Simulation summary

Compound & Symmetry & Case & Theory & Remark & Result & expt. \\
\hline
Ca2CuO3 & Immm & - & optB86b-vdW & in its own antiferromagnetic order & total magnetic moment per atom 0.00 μB per atom & - \\
chalcopyrite AgInS$_{2}$ & - & - & r²SCAN+D3 & - & cell length a 5.868 Å; cell parameter along the c axis 11.254 Å & a = 5.828, c = 11.19 Å (chalcopyrite, 298 K, low-temperature form) \\
CsSbS$_{2}$ & P2$_{1}$/c & - & optB86b-vdW & - & cell volume per atom 32.1 A^3/atom & volume 32.64 Å³/atom (diffraction) \\
Gd(NO3)(OH)2 & P21 & - & r²SCANh & - & formation enthalpy -1.60 eV per atom & - \\
Rh2TiSn & I4/mmm & - & revPBE & - & cell length a 4.169 Å; cell parameter along the c axis 7.405 Å & - \\
tetragonal BiOI & P4/nmm & - & r²SCAN0 & - & formation enthalpy -0.99 eV per atom & - \\
NbF$_{5}$ & C2/m & - & revPBE+D3 & - & cell volume per atom 15.9 A^3/atom & volume 14.72 Å³/atom (diffraction) \\
RbClO3 & R3m & - & r²SCAN & the highest polar mode's & zone-center transverse-optic mode frequency ω$_{TO}$ 932 cm^-1 & - \\
spinel CuRh2S4 & Fd-3m & - & r²SCAN+D4 & - & total magnetic moment per atom 0.00 μB per atom & - \\
Ti2Ga & P63/mmc & - & revPBE+D3 & - & cell volume per atom 15.1 A^3/atom & volume 16.15 Å³/atom (diffraction) \\
cubic vacancy-ordered double perovskite Rb$_{2}$TeI$_{6}$ & - & based on the r²SCAN-rVV10 crystal structure & evGW0 & - & theoretical E$_{g}$ (direct) 2.87 eV & - \\
KPb$_{2}$Cl$_{5}$ & P2$_{1}$/c & based on the r²SCAN-rVV10 crystal structure & LAK & - & theoretical E$_{g}$ (direct) 4.42 eV & band gap 4.79 eV (monoclinic) \\
wurtzite GaN & P63mc & - & GGA-PBEsol & without LO-TO splitting & highest Γ-point phonon frequency 678 cm^-1 & highest zone-centre phonon 692 cm⁻¹ (300 K, inelastic x-ray scattering) \\
B2 ZrCo & - & - & B3LYP & - & cell volume per atom 17.3 A^3/atom & volume 16.29 Å³/atom (diffraction) \\
Ti$_{5}$Si$_{3}$ & P6$_{3}$/mcm & - & OFR2 & - & C33 287 GPa; C44 98.7 GPa; C66 90.5 GPa & C33 268 GPa (hexagonal Ti5Si3, 298 K), C44 93 GPa (hexagonal Ti5Si3, 298 K), C66 89.3 GPa (single crystal, rectangular parallelepiped resonance) \\
NaAsS$_{2}$ & P2$_{1}$/c & - & SCAN & - & cell volume per atom 23.2 A^3/atom & volume 23.13 Å³/atom (diffraction) \\
Ba$_{2}$ZnV$_{2}$O$_{8}$ & P2$_{1}$/c & - & AM05 & - & cell volume per atom 15.2 A^3/atom & volume 15.12 Å³/atom (diffraction) \\
Cr23C6 & Fm-3m & - & HSEsol & - & cell volume per atom 11.5 A^3/atom & volume 10.41 Å³/atom (diffraction) \\
Na2Ta4O11 & R-3c & - & GGA-PBEsol & - & formation enthalpy -2.81 eV per atom & - \\
antifluorite Mg$_{2}$Pb & - & - & r²SCAN0 & - & theoretical energy gap 1.05 eV & - \\
ZnAl$_{2}$O$_{4}$ spinel & Fd$\bar{3}$m & - & r²SCAN+D3 & - & aggregate shear modulus 111 GPa; Young's modulus (isotropic average) 283 GPa; isotropic Poisson's ratio 0.282; C11 310 GPa; C12 170 GPa; C13 170 GPa & shear modulus 95.1 GPa (gahnite, Voigt-Reuss-Hill average, Brillouin scattering), Young's modulus 230 GPa (ceramic), C11 295 GPa (spinel, single crystal, 298 K, Brillouin scattering), C12 163 GPa (spinel, single crystal, 298 K, Brillouin scattering) \\
pyrophanite (MnTiO3) & R-3 & - & r²SCAN0 & in its own antiferromagnetic order & total magnetic moment per atom 0.00 μB per atom & - \\
perovskite YTiO$_{3}$ & - & - & HSE & - & total magnetic moment per atom 0.20 μB per atom & saturation moment per atom 0.168 μB (orthorhombic GdFeO3-type perovskite, single crystal, 5 K, SQUID magnetometry) \\
cubic perovskite TlMnCl$_{3}$ & Pm$\bar{3}$m & - & r²SCAN+U+rVV10 & - & local spin moment on Mn 4.42 μ_B & TlMnCl3 (phase not stated): ordered moment 4.7 μB (for Mn, 77 K) \\
V$_{4}$O$_{7}$ & P$\bar{1}$ & - & optB86b-vdW & - & v$_{L}$ 8.31 km s⁻¹; shear sound velocity 4.31 km s⁻¹; Debye temperature (Θ$_{D}$) 664 K & Debye temperature 729 K \\
chalcopyrite MgSiP2 & I-42d & - & MS2 & - & formation enthalpy -0.51 eV per atom & - \\
sillenite-type Bi$_{12}$SiO$_{20}$ & - & - & HSE06+D3 & - & incompressibility 71 GPa & bulk modulus 63 GPa (powder, synchrotron X-ray diffraction under pressure) \\
KTP-type KTiO(AsO$_{4}$) & - & - & HSE & of the electrons alone, at long wavelengths & optical refractive index 1.79; birefringence 0.0844 & size of the birefringence 0.0863 (at 1064 nm) \\
kesterite-type Cu$_{2}$ZnSnS$_{4}$ & - & geometry optimized with r2SCAN & LAK & - & theoretical energy gap 0.74 eV & - \\
rock-salt SrO & Fm-3m & - & MS2 & - & incompressibility 94 GPa & bulk modulus 89 GPa \\
CeRu4P12 & #204 & - & r²SCAN+D3 & - & cell volume per atom 15.2 A^3/atom & - \\
scheelite-type CaMoO4 & I41/a & - & B3LYP & - & cell volume per atom 13.5 A^3/atom & volume 12.98 Å³/atom (diffraction) \\